TaVCN (space group R3m) by DFT-PBEsol => density 10.92 g/cm³, mean distance to the nearest neighbour 2.098 Å, lattice constant a 3.035 Å, lattice constant c 14.75 Å, mean distance from the V site to its 6 nearest neighbours 2.116 Å
tetragonal BaO3Ti, biaxially strained by +0.5% in the (100) plane by DFT-r2SCAN => energy relative to the unstrained cell 0.458 meV/atom, mean in-plane stress, positive in tension 1.092 GPa
Hf2N3Zr2 (space group R3m) by DFT (LDA) (remark: doubtful: it includes the strain energy of another functional's geometry) => energy of formation -1.87 eV/atom
Ta (space group Im-3m) by DFT-r2SCAN => volume 18.1 Å³/atom; vs lab value: volume = 18.01 Å³/atom (diffraction)